Simulation summary

PBEsol gives Cu<sub>2</sub>O [Pn-3m] a V/N of 12.6 A^3/atom. In the lab, Cu2O (Pn-3m) shows a volume of 12.97 Å³/atom (diffraction).
PBEsol predicts that antifluorite Li<sub>2</sub>O (+2% biaxial strain in the (001) plane) has a V/N of 8.3 A^3/atom. In experiments on unstrained Li2O (Fm-3m), the volume is 8.26 Å³/atom (diffraction).
PET-OMat-S (machine-learned potential) predicts that w-BN [P63mc] (-1.2% biaxial strain in the (10-10) plane) has a V/N of 5.8 A^3/atom. When unstrained BN (F-43m) is measured, the volume is 5.91 Å³/atom (diffraction).
WC predicts that half-Heusler NiSbSc (+2.4% uniaxial strain along [001]) has a V/N of 18.6 A^3/atom.
r2SCAN predicts that ordered Si<sub>0.5</sub>Ge<sub>0.25</sub>Sn<sub>0.25</sub> [P-4m2] (-1% biaxial strain in the (001) plane) has a V/N of 23.9 A^3/atom.
PET-OMat-S (machine-learned potential) gives pyrite-type RuS<sub>2</sub> [Pa-3] a V/N of 15.0 A^3/atom. When RuS2 (Pa-3) is measured, the volume is 14.72 Å³/atom (diffraction).
PBEsol predicts that Al<sub>4</sub>NiRh<sub>3</sub> [Im-3m] has a V/N of 12.9 A^3/atom.
LDA gives delafossite AlCuO<sub>2</sub> [R-3m] (at 4 GPa) a V/N of 9.4 A^3/atom. Measurements on AlCuO2 (R-3m) at ambient pressure find a volume of 10.04 Å³/atom (diffraction).
PBE gives tetragonal CaO<sub>4</sub>W a V/N of 13.4 A^3/atom. Measurements on CaO4W (I41/a) find a volume of 13.04 Å³/atom (298 K, diffraction).
r2SCAN predicts that Zr3Hf [Pm-3m] has a V/N of 23.1 A^3/atom.
PBE predicts that BeZnS2 [P3m1] has a V/N of 17.3 A^3/atom.
PBEsol gives rock-salt CsF [Fm-3m] a V/N of 26.4 A^3/atom. In the lab, it shows a volume of 27.11 Å³/atom (diffraction).
r2SCAN predicts that OsSi [Pm-3m] has a V/N of 12.6 A^3/atom. As measured, OsSi (P213) has a volume of 13.22 Å³/atom (diffraction).
LDA gives ordered Zr<sub>0.5</sub>Ti<sub>0.5</sub>N [P-6m2] a V/N of 10.3 A^3/atom.
PET-OMAD-S (machine-learned potential) predicts that AgMg<sub>2</sub>PdSb<sub>2</sub> [P-4m2] has a V/N of 21.5 A^3/atom.
r2SCAN predicts that Ti3AlB [Pm-3m] has a V/N of 15.4 A^3/atom.
PBE+D3(BJ) gives rock-salt SeSr a V/N of 30.5 A^3/atom. Measurements on it find a volume of 30.23 Å³/atom (diffraction).
PBE predicts that delta′-NbN [P63/mmc] (+1% biaxial strain in the (0001) plane) has a V/N of 11.0 A^3/atom. In the lab, unstrained NbN (P63/mmc) shows a volume of 10.55 Å³/atom (diffraction).
r2SCAN predicts that gamma-CuTi (at 4.5 GPa) has a V/N of 13.7 A^3/atom. When CuTi (P4/nmm) at ambient pressure is measured, the volume is 14.22 Å³/atom (diffraction).
PET-OMat-S (machine-learned potential) predicts that MoP [P-6m2] (+1.5% biaxial strain in the (10-10) plane) has a V/N of 14.8 A^3/atom. Experiment gives unstrained MoP (P-6m2) a volume of 14.35 Å³/atom (diffraction).
rigid-ion Morse (force field) predicts that α-quartz O<sub>2</sub>Si [P3<sub>1</sub>21] has a V/N of 12.7 A^3/atom. Measurements on it find a volume of 12.62 Å³/atom (diffraction).
PBEsol gives ordered CaTe<sub>0.25</sub>S<sub>0.75</sub> [Pm-3m] a V/N of 24.8 A^3/atom.
PBEsol gives AlGaN<sub>3</sub>Sc [P3m1] a V/N of 9.7 A^3/atom.
PET-OMat-S (machine-learned potential) gives ceria (CeO2) [Fm-3m] a V/N of 13.6 A^3/atom. Measurements on CeO2 (Fm-3m) find a volume of 13.20 Å³/atom (diffraction).